Calculated properties

compound; symmetry; method; result; observed
Na2ZnPtO4; P2/c; G0W0 with spin-orbit coupling; computed energy band gap 3.96 eV; -
Ta3Pd2(01-15) surface; R-3m; r2SCAN+rVV10; surface energy per unit area 2.18 J/m2; -
Mn6Sn2CN; P4/mmm; r2SCAN meta-GGA; formation energy from the elements -0.23 eV/atom; -
Nb4SiC3; P63/mmc; r2SCAN meta-GGA; mean atomic volume 12.6 Å³ per atom; -
TlCa4O5; I4/m; r2SCAN+rVV10; magnetic moment per atom 0.00 Bohr magnetons per atom; -
Zn3Ga2Se6; R3; HSE06 with spin-orbit coupling where it matters, at 300 K; density of states effective mass for electrons mde with the HSE06 hybrid functional 0.18 m_0; -
SnSiSe3; C2/m; a photodiode's simulation (drift-diffusion, with HSE06's gap and carriers and r2SCAN+rVV10's spectrum); η × f_3dB 0.00 GHz; -
huanzalaite (MgWO4); -; HSE06 hybrid DFT; computed direct band gap 4.95 eV; optical gap 4.17 eV (at an unstated temperature, by ultraviolet–visible spectroscopy, on a sample made by solid-state reaction)
NaInSe2; R-3m; strained cells' levels (r2SCAN, without spin-orbit coupling); deformation potential Ξ of the conduction band 1.4 eV; -
SrMg2P2; P-3m1; QSGW with the vertex; "QP energy gap at the vertex-corrected QSGW level 2.61 eV; Eg^dir (QSGW + vertex) 3.37 eV"; -
MgB4; Pnma; HSE06+D3; magnetic moment per atom 0.00 Bohr magnetons per atom; -
FeCo4Ni8; C2/m; r2SCAN meta-GGA; "ρ 9.11 g cm⁻³; energy relative to competing phases 35 meV per atom; E_coh 4.70 eV/atom; electronic density of states at the Fermi level N(EF) 0.82 per eV per atom"; -
BeCdGe2P4; I-4; HSE06 hybrid DFT; mean atomic volume 19.9 Å³ per atom; -
B2 CaCd; -; r2SCAN meta-GGA; formation energy from the elements -0.38 eV/atom; -
trirutile NiTa2O6; -; r2SCAN+U; "maximum atomic magnetic moment μ_max 1.71 μB; saturation magnetization 0.00 T; energy of the lowest non-ferromagnetic order relative to the ferromagnetic state -4 meV per magnetic atom"; ordered moment 1.93 μB (for Ni, at 2 K, by neutron diffraction, on a powder)
VO; Pmmn; r2SCAN, with HSE06's ε∞; static k value 10.9; -